trigonal beryllium bismuth iodide Be2BiI in P3m1
functional: hybrid DFT (HSE06)
calculated smallest direct gap: 0.290 eV

tetragonal ordered Sc0.6In0.4N in I4/mmm, ε_biax = -1% in the (001) plane
functional: revTPSS
calculated smallest direct gap: 0.362 eV

hexagonal MoWS2Se2 in P-6m2, (0001) in-plane biaxial strain of +3%, no out-of-plane cell relaxation
functional: DFT (LDA)
remark: doubtful: the gap is so narrow that the bands may be crossed or inverted
calculated smallest direct gap: 0.375 eV
lab value: MoWS2Se2 (alloy, P63/mmc): optical gap 1.74 eV (nanostructure, UV-Vis absorbance)

orthorhombic ordered Cd0.25Mg0.75S in Amm2
functional: HSE06@PBE
calculated smallest direct gap: 3.576 eV

BaTiO3 in C2221
functional: HSEsol
calculated smallest direct gap: 3.411 eV
lab value: BaTiO3 (P4mm): smallest direct gap 3.05 eV (298 K, optical absorption)

monoclinic yttrium gallium aluminum nitride YGa2AlN4 in Pm
functional: DFT (LDA)
calculated smallest direct gap: 2.228 eV

tetragonal barium zirconium titanium oxide Ba2ZrTiO6 in P4mm, ε_biax = -2.4% in the (001) plane
functional: PBEsol+U
calculated smallest direct gap: 2.763 eV

rhombohedral indium gallium oxide InGaO3 in R32, (0001) in-plane biaxial strain of +2.4%, no out-of-plane cell relaxation
functional: HSE06@PBE
calculated smallest direct gap: 2.665 eV
lab value: unstrained InGaO3 (β-Ga2O3 type, C2/m): band gap 3.3 eV (approximate)